rock-salt CoO (Fm-3m): calculated and measured properties

Transverse speed of sound
- expt.: 3.348 km/s (rock salt, single crystal, 303 K, Hill average from single-crystal constants, ultrasonic pulse)
- expt.: 3.343 km/s (rock salt, single crystal, 300 K, Hill average from single-crystal constants, resonance)
- expt.: 3.32 km/s (293 K)
- calculated, PET-OMat-S (machine-learned potential): 3.305 km/s

Formation energy
- expt.: -237.9 kJ/mol, or -1.233 eV/atom (formation enthalpy)
- expt.: -57.5 kcal/mol, or -1.25 eV/atom (formation enthalpy, 291 K)
- calculated, r2SCAN+D4: -1.106 eV/atom
- calculated, r2SCAN0: -1.812 eV/atom
- calculated, optB86b-vdW: -0.758 eV/atom
- calculated, DFT (LDA): -0.802 eV/atom
- calculated, hybrid DFT (HSE06): -1.457 eV/atom
- calculated, RPBE: -0.476 eV/atom
- calculated, DFT-PBEsol: -0.652 eV/atom
- calculated, revPBE: -0.497 eV/atom
- calculated, PBE0: -1.473 eV/atom
- calculated, MS2: -0.829 eV/atom
- calculated, DFT (r2SCAN): -1.073 eV/atom
- calculated, HSE06+D3: -1.458 eV/atom
- calculated, DFT-PBE: -0.609 eV/atom
- calculated, vdW-DF-cx: -0.707 eV/atom

Young's modulus
- expt.: 170 GPa (before the drop near the Néel temperature)
- expt.: 186 GPa (cubic, polycrystal, 293 K, isotropic average from single-crystal data)
- expt.: 191 GPa (polycrystal, 298 K)
- calculated, PET-OMat-S (machine-learned potential): 181.1 GPa
- calculated, r2SCAN+U: 210 GPa
- calculated, DFT (r2SCAN): 185 GPa

Shear modulus
- expt.: 70 GPa (cubic, polycrystal, 293 K)
- calculated, r2SCAN+U: 80 GPa
- calculated, DFT (r2SCAN): 69 GPa
- calculated, PET-OMat-S (machine-learned potential): 68.9 GPa

Highest zone-center phonon (calculated without LO-TO splitting)
- expt.: 335.2 cm⁻¹ (295 K, infrared reflectivity)
- expt.: 336 cm⁻¹ (at room temperature, by infrared reflectivity, on a single crystal)
- expt.: 363.1 cm⁻¹ (distorted rocksalt, antiferromagnetic, single crystal, 8 K, infrared reflectivity)
- calculated, rev-vdW-DF2: 372 cm⁻¹
- calculated, PBE0: 345 cm⁻¹
- calculated, HSEsol: 367 cm⁻¹
- calculated, optB88-vdW: 372 cm⁻¹
- calculated, PET-OMat, harmonic, on a structure that the potential relaxed and DFT didn't: 281 cm⁻¹
- calculated, B3LYP: 315 cm⁻¹
- calculated, hybrid DFT (HSE06): 345 cm⁻¹
- calculated, DFT-PBEsol: 372 cm⁻¹
- calculated, DFT-PBE: 353 cm⁻¹
- calculated, r2SCAN0: 368 cm⁻¹
- calculated, r2SCANh: 358 cm⁻¹
- calculated, AM05: 358 cm⁻¹
- calculated, MS2: 425 cm⁻¹
- calculated, DFT (LDA): 376 cm⁻¹

Electronic dielectric constant
- expt.: 5.4 (295 K)
- expt.: 5.3 (295 K)
- expt.: 4.98 (295 K, infrared reflectivity)
- expt.: 5 (rocksalt, paramagnetic, single crystal, 300 K, infrared reflectivity fit up to 2000 cm-1)
- calculated, r2SCAN+U with independent particles and r2SCAN+U's gap, on the r2SCAN+U structure: 5.14
- calculated, PBE0: 4.87
- calculated, r2SCAN+U with independent particles and HSE06's gap, on the r2SCAN+U structure: 4.63
- calculated, r2SCAN+U with independent particles and G0W0's gap, on the r2SCAN+U structure: 5.4
- calculated, hybrid DFT (HSE06): 4.92
- calculated, PBE+U: 6.2
- calculated, HSEsol: 5.09
- calculated, B3LYP: 5.22